Calculated properties

* K₃Ta₂FeO₉ (No. 164), V(Ta)⁰ defect, 30-site supercell: r2SCAN maximum local spin moment 2.238 μ_B
* CaIrO3-type NaZnF₃, V(Na)⁰ defect, 30-site supercell: r2SCAN maximum local spin moment 0.067 μ_B
* MoI3 (Pmmn), Te substituting for I (site 2 of 4), 1 in 24: RS-DDH (remark: doubtful: the cell may not be fully relaxed) maximum local spin moment 2.295 μ_B
* CoCrS₂Br₂ (No. 11), two-dimensional (2D) nanosheet, 2 layers thick: rev-vdW-DF2 maximum local spin moment 2.830 μ_B
* Li₂O (No. 225), Mn(Li) defect, on 1 of 32 sublattice sites: MS1 maximum local spin moment 3.351 μ_B
* Ba₂RuO₂Se₂ (No. 12): r2SCAN maximum local spin moment 1.247 μ_B
* orthorhombic YNiO₃ perovskite: HSE06 maximum local spin moment 1.159 μ_B; vs experiment: YNiO3 (phase not stated): ordered moment 1.4 μB (for Ni, Ni2+ site, expanded octahedra, neutron diffraction)
* Ba₂NiF₆, (0001) thin film, ca. 9 Å thick, in the ordered crystal's own setting, outermost Ba sites occupied by Pb: TASK maximum local spin moment 1.752 μ_B
* Mn2ZrWO8 (Cmmm): r2SCAN (remark: not the ground state) maximum local spin moment 3.469 μ_B
* UPtSn (No. 189), (10-10) surface, t_film = 12.6 Å: PBEsol+D3(BJ)-ATM (remark: doubtful: the result may have an error that comes from the set-up or the analysis) maximum local spin moment 2.346 μ_B
* SrMn₂F₆ (No. 162), (10-11) surface, t_film = 3.5 Å: HISS (remark: doubtful: the result may have an error that comes from the set-up or the analysis) maximum local spin moment 4.374 μ_B
* TiCo₂Al₂ (No. 139): PBEsol maximum local spin moment 1.314 μ_B
* MnPO₄ (No. 62): r2SCAN+rVV10 (remark: not the ground state) maximum local spin moment 3.426 μ_B
* NaCrF6 (R-3): HSE06 maximum local spin moment 1.021 μ_B
* FeCoPd₂ (No. 139), (100) surface, t_film = 5.6 Å: HSE06 (remark: doubtful: the result may have an error that comes from the set-up or the analysis) maximum local spin moment 3.542 μ_B
* NiGaF₆ (No. 148), (10-10) surface, t_film = 5.6 Å: r2SCAN maximum local spin moment 2.079 μ_B
* BaAgCrTe₃ (No. 11), (010) surface, t_film = 8.5 Å: r2SCAN maximum local spin moment 3.390 μ_B
* TbH₂O₂Cl (No. 11): HSE03 (remark: not the ground state) maximum local spin moment 5.892 μ_B
* RbCaBrI₂ (No. 11), Te(Br) defect, on 1 of 6 sublattice sites: r2SCAN (remark: doubtful: the result may have an error that comes from the set-up or the analysis) maximum local spin moment 0.609 μ_B
* Fe2P2O7 (C2/m), (010) surface, 8.0 Å film: r2SCAN maximum local spin moment 3.653 μ_B
* Lu2MnSe4 (Fd-3m): BEEF-vdW maximum local spin moment 4.266 μ_B
* CsScMnBr₆ (No. 149), (11-20) surface, t_film = 10.2 Å: PBEsol maximum local spin moment 4.440 μ_B
* TiMnIrSn (F-43m), (110) surface, 4.4 Å film: r2SCAN+rVV10 (remark: doubtful) maximum local spin moment 3.899 μ_B
* Ba₂FeNbO₆ (No. 225): r2SCAN+rVV10 (remark: not the ground state) maximum local spin moment 4.076 μ_B
* scheelite-type GdVO₄, (001) surface, t_film = 11.3 Å: BEEF-vdW maximum local spin moment 6.760 μ_B
* Ba₄HfSn₂RuO₁₂ (No. 166): N12 maximum local spin moment 1.362 μ_B
* rhombohedral CrCl₃: rev-vdW-DF2 maximum local spin moment 2.842 μ_B; vs experiment: ordered moment 2.86 μB (for Cr, at 5.5 K, by neutron diffraction, on a single crystal)
* Hf2VSnS8 (P2/m), sheet, 1 layer: HSE06+D3(BJ) maximum local spin moment 1.077 μ_B
* YCuF₆ (No. 148): r2SCAN+D3(BJ) maximum local spin moment 1.264 μ_B
* BaSrMnO₄ (No. 107): AM05 maximum local spin moment 2.546 μ_B
* GdTlSe2 (R-3m): PBEsol maximum local spin moment 6.932 μ_B
* double perovskite MgLa₂IrO₆, (010) surface, t_film = 5.6 Å: HSE06 maximum local spin moment 0.541 μ_B